First-principles data

As3B5GaN3 (P3m1), at p = 4.5 GPa; GFN1-xTB (tight binding); calculated bandgap 0.00 eV
Cd3Ge3Ni4 (P2/m); r2SCAN meta-GGA; calculated bandgap 0.00 eV
AsGa6P5 (P-4m2); HSE06@PBE; calculated bandgap 2.10 eV
sinoite (disilicon dinitride oxide); B3LYP; calculated bandgap 6.80 eV
CrN2W (P-3m1); r2SCAN meta-GGA (remark: doubtful); calculated bandgap 0.00 eV
ordered Ga0.6Al0.4N (R3m), +1.5% biaxial strain in (0001), no Poisson relaxation; HSE06 hybrid DFT; calculated bandgap 3.46 eV; vs observed: Ga0.6Al0.4N (alloy, wurtzite, P63mc): band gap = 4.22 eV (film, 295 K, optical transmission)
ZrTiSi4 (Amm2), +1.2% biaxial strain in the (001) plane; DFT (PBEsol); calculated bandgap 0.00 eV
wurtzite gallium antimonide; mBJ; calculated bandgap 0.75 eV; vs observed: GaSb (P63mc): band gap = 0.84 eV (nanostructure, monochromated valence EELS onset)
F6RbSnTl (P3m1); AM05; calculated bandgap 4.53 eV
Gd2SeP (R-3m), +1.5% biaxial strain in the (0001) plane, other dimensions held; DFT (PBEsol); calculated bandgap 0.00 eV
Pb2ZrRuO6 (C2/m); DFT (PBE); calculated bandgap 0.00 eV
CoRu (R-3m); DFT-LDA (remark: not the ground state); calculated bandgap 0.00 eV
ordered Mg0.25Zn0.75O (P-4m2); r²SCAN+rVV10; calculated bandgap 1.67 eV; vs observed: Mg0.25Zn0.75O (alloy, wurtzite, P63mc): band gap = 3.8 eV (film, 300 K, optical absorption)
GeSi13 (R3m); DFT (PBE); calculated bandgap 0.53 eV
gallium antimonate (P3_121), lattice fixed to that of GaAsO4; PBE0@PBE; calculated bandgap 4.39 eV
ordered AlP0.25Sb0.25As0.5 (I-4), biaxially strained by +0.8% in the (001) plane; PBE0; calculated bandgap 2.41 eV
cadmium metastannate (Cm); PBE0@PBE; calculated bandgap 2.36 eV; vs observed: CdSnO3 (Pnma): optical gap = 3.0 eV (at an unstated temperature)
rutile TiO2 (P42/mnm); GW (G₀W₀@PBEsol); calculated bandgap 3.22 eV; vs observed: band gap = 3.0 eV (rutile)
Li2NbVF6 (R3), +3.38% shear strain between [0001] and [11-20]; GW (G₀W₀@PBE) (remark: doubtful: the step to a band edge, which was taken from another method's bands, may not hold here); calculated bandgap 0.68 eV
Pt3Rb2S4 (Fmmm); DFT (PBEsol); calculated bandgap 1.32 eV
Y3AlO6 (R3), +1.6% biaxial strain in the (0001) plane, other dimensions held; DFT (PBEsol); calculated bandgap 4.35 eV
ordered Ba0.5Sr0.5ZrO3 (Amm2); HSEsol; calculated bandgap 4.75 eV
CHgK4S (R3m), +2% biaxial strain in (0001), no Poisson relaxation; HSE06 hybrid DFT; calculated bandgap 0.79 eV
CHfOSr (R3m), biaxially strained by -0.8% in the (0001) plane; HSE06@PBE; calculated bandgap 1.76 eV
ordered Al0.5Ga0.5As (F-43m); PBE0@PBE; calculated bandgap 1.98 eV
silicon dioxide (C2/c); DFT (PBE); calculated bandgap 5.66 eV; vs observed: SiO2 (amorphous, fused silica): band gap = 9.0 eV (298 K)
Cd3MgS6Zn2 (P3m1); HSE06@PBE; calculated bandgap 2.40 eV
WMoS3Se (P3m1), -4.5% uniaxial strain along [0001], other dimensions held; DFT (PBE); calculated bandgap 0.46 eV
NbWCN (Pmm2), -1.5% biaxial strain in the (010) plane; DFT (PBEsol); calculated bandgap 0.00 eV
AgBi2O4Rb (C2), lattice fixed to that of RbKBi2O4; DFT (PBE); calculated bandgap 1.21 eV
CNNbZr (P4/mmm), at p = 16 GPa; WC; calculated bandgap 0.00 eV
ordered Ga0.75Al0.25P (Amm2), biaxially strained by +1.5% in the (001) plane; GW (G₀W₀@PBE); calculated bandgap 1.89 eV